YGaO₃ in C2/c, No. 15, neutral gallium antisite on the yttrium site (site 1 of 2), 40-site supercell, all Δμ = 0 relative to the elemental phases
functional: MACE-MPA-0 (machine-learned potential)
ΔEf: 4.85 eV

Co₄Ni₃Pt₂Cu in Cm, No. 8
functional: DFT-PBEsol
density ρ: 12.37 g cm⁻³
mean NN distance: 2.452 Å
lattice parameter a: 15.48 Å
cell parameter along the b axis: 2.589 Å
lattice parameter c: 5.999 Å
β (conventional cell): 104.8 deg

Sr₅Ta₃SbO₁₅ in P3m1, No. 156
functional: DFT-PBEsol
remark: doubtful: the cell and its end members may not have kept one structure
energy of mixing ΔE_mix (reference states: Sr₅Ta₄O₁₅ and Sr₅Sb₄O₁₅, both in space group P3̄m1): -2.697 meV atom⁻¹

PtPdTeSe₃ in Pc, No. 7, neutral native palladium interstitial, 24-site supercell, all Δμ = 0 relative to the elemental phases
functional: optB88-vdW
remark: doubtful: it includes the strain energy of another functional's geometry
ΔEf: 0.86 eV

Hf₂TaAu in P4/mmm, No. 123, (110) surface, t_film = 9.5 Å
functional: hybrid DFT (HSE06)
remark: doubtful: it includes the strain energy of another functional's geometry
surface formation energy: 1.86 J/m2

Li₂SrAsH in Cmcm, No. 63, neutral hydrogen monovacancy, 40-site supercell
functional: r2SCAN+rVV10
net μ_spin per cell: 1 μ_B
highest spin moment of any atom: 0.055 μ_B

Bi₃SbGe₂O₁₀ in P1, No. 1
functional: DFT (r2SCAN)
E_form: -1.56 eV atom⁻¹

Ir2Pt2Ni3 in C2/m
functional: DFT (r2SCAN)
net magnetic moment μ: 0.58 μ_B/atom

La2Ni2Ga in Cmmm, (100) surface, 9.8 Å film
functional: r2SCAN+SOC
surface formation energy: 1.17 J/m2

Sn₃Si₃N₈ in C2, No. 5, substitutional aluminum impurity at the silicon site (site 2 of 2), 1/6 substitution
functional: DFT (r2SCAN)
net μ_spin per cell: 0.999 μ_B
highest spin moment of any atom: 0.126 μ_B

MgCd3Se3Te in P3m1, (11-20) surface, 6.5 Å film
functional: DFT-PBEsol
E_vac − E_CBM: 3.85 eV

Hf₆VAs₂ in P6̄2m, No. 189, (101̄0) surface, t_film = 12.7 Å
functional: DFT-PBEsol
work function Φ: 3.76 eV

half-Heusler MgNiSb, substitutional indium impurity at the magnesium site, 1/8 substitution
functional: optPBE-vdW
energy of substitution: 0.75 eV

SiSn in P-3m1, (10-10) surface, 3.7 Å film, hydrogen-capped
functional: DFT (LDA)
remark: doubtful: it includes the strain energy of another functional's geometry
γ (relative to bulk and molecular H₂): 0.147 J/m2

Ta₇Cr₆ in R3̄m, No. 166, (101̄1) surface, t_film = 4.2 Å
functional: N12
remark: doubtful: it includes the strain energy of another functional's geometry
surface formation energy: 3.36 J/m2

Bi₂OS₂ in Cmc2₁, No. 36
functional: PBE0+SOC
calculated largest energy gap near the Fermi level: 1.881 eV
calculated occupied-unoccupied gap: 1.881 eV
lab value: Bi2OS2 (tetragonal layered, CeOBiS2 type, P4/nmm): band gap 0.99 eV (powder, diffuse reflectance)